Computed values

Task: estimate the DFT-PBE result for bismuth thallium aluminum oxide (Bi2TlAlO6) (space group P4/mmm).
Answer: energy of formation -1.07 eV/atom

Q: What does PBE+D3(BJ) give for W2Sn2S3Se5 (space group P3m1)?
A: The energy of formation is -0.31 eV/atom.

Task: estimate the DFT-PBEsol result for tantalum niobium carbide (TaNb3C4) (space group Pmmm).
Answer: energy of formation -0.65 eV/atom

Task: estimate the r²SCAN+rVV10 result for Ga2NP (space group Amm2).
Answer: energy of formation 0.03 eV/atom

Q: What does DFT-PBEsol give for strontium tin titanium oxide (Sr2SnTiO6) (space group I4/m)?
A: The energy of formation is -2.81 eV/atom.

Q: What does DFT-PBEsol give for PbZn4S5 (space group R3m)?
A: The energy of formation is -0.67 eV/atom.

Task: estimate the DFT (r2SCAN) result for Mg4As2O9 (space group P-3c1) (P-3c1 order with 67% unlike pairs) (remark: doubtful: it includes the strain energy of another functional's geometry).
Answer: energy of formation -2.18 eV/atom

Task: estimate the LAK result for GeSi2O6 (space group C2) (remark: doubtful: it includes the strain energy of another functional's geometry).
Answer: energy of formation -2.66 eV/atom

Q: What does DFT (r2SCAN) give for vanadium aluminum germanide (VAl2Ge) (space group P4/mmm)?
A: The energy of formation is -0.06 eV/atom.

Q: What does MACE-MPA-0 (machine-learned potential) give for InAlAsP (space group P3m1)?
A: The energy of formation is -0.38 eV/atom.

Q: What does SCAN give for WMoO6 (space group P4/mmm) (remark: doubtful: it includes the strain energy of another functional's geometry)?
A: The energy of formation is -2.12 eV/atom.

Q: What does DFT-PBE give for Ni2SiO4 (space group Fd-3m) (spins ferromagnetic)?
A: The energy of formation is -1.46 eV/atom.
Measurements on Ni2SiO4 (Fd-3m) find a formation enthalpy of -1390 kJ/mol (powder, 298.15 K).